Simulation summary

GaTe (#160) / HSE06+D3 / computed minimum vertical gap between the valence and conduction bands: 1.33 eV / density: 5.71 g/cm^3 / formation energy with respect to competing phases: 6 meV/atom [experiment: GaTe (P63/mmc): smallest direct gap 1.45 eV (film, optical transmission); GaTe (monoclinic, C2/m): density 5.44 g/cm³]
Zr₄MgN₅(001) surface (#87) / DFT (r2SCAN) / work function Φ: 2.02 eV
ZnCa₄O₅ (#87) / DFT (r2SCAN) / volume per atom: 12.9 Å³ per atom
rock-salt CaS (Fm-3m) / r²SCAN+rVV10 / compression modulus: 63 GPa [experiment: bulk modulus 64 GPa]